First-principles data

| compound | symmetry | system | functional | work function Φ [eV] | measured |
|---|---|---|---|---|---|
| ZrIrSi | Pnma | (001) surface, ending in Zr over Si | r2SCAN | 3.55 | - |
| 6R-TaS₂ (0001) surface | - | S termination above Ta, S and S | r2SCAN+rVV10 | 5.97 | TaS2 (P63/mmc): work function = 5.6 eV |
| FeHfP (001) surface | #62 | Fe termination above P | r2SCAN | 4.12 | - |
| GaInLa₂ (100) surface | #123 | InGa termination above 2 La | r2SCAN | 4.22 | - |
| CsCl-type AlPd (100) surface | - | a half layer of Al termination above Pd | r2SCAN | 3.83 | - |
| La3AlC | Pm-3m | (100) surface, ending in LaAl over La2C | r2SCAN | 2.76 | - |
| VNb₃Se₆ (101̄1) surface | #182 | Se termination above Nb, Se, Se, Nb, Se and V | r2SCAN | 4.57 | - |
| InSc₂Se₄ (001) surface | #63 | Se termination above Sc | r2SCAN | 4.76 | - |
| Ga₂In₂IrCa (100) surface | #51 | a half layer of In termination above Ga | r2SCAN | 4.11 | - |
| CoEr₆Te₂ (011) surface | #38 | Er termination above Te | r2SCAN+rVV10 | 3.11 | - |
| Al₅V₂Ge₅ (001) surface | #63 | Ge termination above Al | r2SCAN | 4.53 | - |
| Zn₈TiZr₃ (011̄2) surface | #160 | 6 Zn termination above 2 Zr | r2SCAN | 4.64 | - |
| Ga₂Au₂MgSr (101̄0) surface | #164 | AuGa termination above AuGa | r2SCAN | 4.37 | - |
| Pd₂YBaAs₂ (011̄2) surface | #164 | Pd termination above As | r2SCAN | 3.66 | - |
| Os₂LaSi₂ (001) surface | #139 | La termination above Si | r2SCAN | 2.08 | - |
| La3InC | Pm-3m | (111) surface, ending in La3In over C | r2SCAN | 3.01 | - |
| Ga₁₂PtTb₄ (111) surface | #229 | Pt termination above 3 Ga | r2SCAN | 4.33 | - |
| Zr₃AsN (001) surface | #63 | Zr termination above N | r2SCAN | 3.42 | - |
| Al₁₈Mo₂Mg₃ (110) surface | #227 | Al (out of Mg₂MoAl₄) termination above 3 Al | r2SCAN | 4.74 | - |
| YMn8Fe4 | Cm | (100) surface, ending in Mn over Mn and 4 Fe | r2SCAN | 4.14 | - |
| RhIn3 | P42/mnm | (100) surface, ending in half a plane of In over RhIn2 | r2SCAN | 4.21 | - |
| Ca9Ge3N2 | P-3m1 | (10-10) surface, ending in 2 Ca over CaGeN, 2 Ca and CaGeN | r2SCAN | 3.01 | - |
| V2PdC | R-3m | (10-14) surface, ending in V over PdC | r2SCAN | 4.49 | - |
| PtSrSb (101̄0) surface | #187 | Pt termination above Sb | r2SCAN+rVV10 | 5.01 | - |
| CoFe₂Ge (100) surface | #216 | FeGe termination above FeCo | r2SCAN | 4.11 | - |
| CoCu₂YBa₂O₇ (011) surface | #47 | a half layer of O termination above CuO | r2SCAN | 3.85 | - |
| Ir₄Ge₃Si (100) surface | #6 | a half layer of Ge termination above 2 Ir and Ge | r2SCAN | 4.74 | - |
| Zn₃Sc₂ (001) surface | #63 | Zn3Sc2 termination above Zn3Sc2 | r2SCAN | 4.00 | - |
| In₄NiCa (100) surface | #63 | In4NiCa termination above In4NiCa | r2SCAN | 4.04 | - |
| L12 Ir₃Ti (100) surface | - | TiIr termination above 2 Ir | r2SCAN | 5.03 | - |
| Sn₅Cu₆ (132) surface | #15 | Sn5Cu6 termination above Sn5Cu6 | r2SCAN | 4.45 | - |
| CeNiC2 | Amm2 | (100) surface, ending in half a plane of Ce over NiC2 | r2SCAN | 2.47 | - |